Computed values

Q: What does DFT (r2SCAN) give for EuSbSiO6 (P312)?
A: The formation energy is -2.50 eV/atom.

Task: estimate the DFT (r2SCAN) result for Gd2Be2O5 (C2/c).
Answer: formation energy -3.34 eV/atom

Task: estimate the DFT (r2SCAN) result for CeAl₂Si₂ (P3̄m1).
Answer: formation energy -0.42 eV/atom

Task: estimate the DFT (r2SCAN) result for KTcO(PO4) (C2/m) (no spin).
Answer: formation energy -2.11 eV/atom

Q: What does DFT (r2SCAN) give for Gd₂Zn₆Ge₃ (P6̄2m)?
A: The formation energy is -0.44 eV/atom.

Q: What does DFT (r2SCAN) give for B2 zirconium cobalt (without spin polarization)?
A: The formation energy is -0.12 eV/atom.
In the lab, ZrCo (Pm-3m) shows a formation enthalpy of -71.6 kJ/mol, or -0.371 eV/atom (298 K, direct synthesis calorimetry).

Task: estimate the DFT (PBE) result for CsRb (Fm-3m).
Answer: formation energy 0.09 eV/atom

Task: estimate the DFT (r2SCAN) result for strontiohurlbutite (SrBe₂(PO₄)₂).
Answer: formation energy -2.93 eV/atom

Q: What does DFT (r2SCAN) give for Mg5Ag (R-3m)?
A: The formation energy is -0.05 eV/atom.

Q: What does r2SCAN+U give for Ag₃Co₂F₇ (P1)?
A: The formation energy is -1.74 eV/atom.

Q: What does DFT (r2SCAN) give for La₂Cm₄O₉ (P31m)?
A: The formation energy is -3.55 eV/atom.

Q: What does DFT (r2SCAN) give for Cs₂Ca₃Ge₈ (C2/m)?
A: The formation energy is -0.41 eV/atom.

Task: estimate the r2SCAN+rVV10 result for tetragonal CsN3 (I4/mcm).
Answer: formation energy -0.25 eV/atom
In experiments on CsN3 (I4/mcm), the formation enthalpy is -4.7 kcal/mol, or -0.051 eV/atom (298 K).

Task: estimate the r2SCAN+U result for Cs₇Na₅Ce₄F₂₄ (P2₁).
Answer: formation energy -3.54 eV/atom

Task: estimate the DFT (r2SCAN) result for Na₅VO₄(SO₄) (P4̄2m).
Answer: formation energy -2.13 eV/atom

Task: estimate the DFT (r2SCAN) result for Be₂(BO₃)Br (C2).
Answer: formation energy -2.50 eV/atom

Task: estimate the DFT (PBE) result for sodium tetrafluoroborate (P3₁21).
Answer: formation energy -2.94 eV/atom
Experimentally, NaBF4 (Cmcm) has a formation enthalpy of -1843 kJ/mol (298 K, reaction calorimetry).

Task: estimate the DFT (r2SCAN) result for silver orthovanadate (P1̄) (without spin polarization).
Answer: formation energy -1.23 eV/atom

Q: What does vdW-DF3-opt2 give for magnesium sulfite (R3̄)?
A: The formation energy is -1.93 eV/atom.
Experimentally, MgSO3 (phase not stated) has a formation enthalpy of -241 kcal/mol (298 K).

Task: estimate the DFT (r2SCAN) result for NdCu₂Zn₂Ga₄ (P4/mmm).
Answer: formation energy -0.28 eV/atom

Task: estimate the HSE06+D3 result for LaCI (C2/m).
Answer: formation energy -1.04 eV/atom

Task: estimate the DFT (r2SCAN) result for UPtAs (C2/m).
Answer: formation energy -1.01 eV/atom

Q: What does DFT (r2SCAN) give for RuIrCu₂Zn₄ (P4/mmm)?
A: The formation energy is -0.12 eV/atom.

Task: estimate the DFT (r2SCAN) result for HgPt₃S₄ (P2/m).
Answer: formation energy -0.43 eV/atom

Q: What does r2SCAN+D4 give for (C4N2Cl4)(Cl2)2 (P-1)?
A: The formation energy is -0.08 eV/atom.

Task: estimate the r2SCAN+rVV10 result for ZnGaSbTe (Pmn2₁).
Answer: formation energy -0.35 eV/atom

Q: What does DFT (r2SCAN) give for NaNi₃CoO₅ (P2/m)?
A: The formation energy is -1.28 eV/atom.

Task: estimate the r2SCAN+U result for V₂Tc₂O₉ (Immm).
Answer: formation energy -2.00 eV/atom

Q: What does DFT (r2SCAN) give for Na₂Lu₅Au₃O₁₀ (R3̄m)?
A: The formation energy is -2.67 eV/atom.

Q: What does DFT (r2SCAN) give for MnTh₂N₃ (Immm)?
A: The formation energy is -1.56 eV/atom.

Task: estimate the DFT (PBE) result for monoclinic iron(III) niobate (P2/c).
Answer: formation energy -2.04 eV/atom

Task: estimate the DFT (PBE) result for VReTcP (I-4).
Answer: formation energy -0.46 eV/atom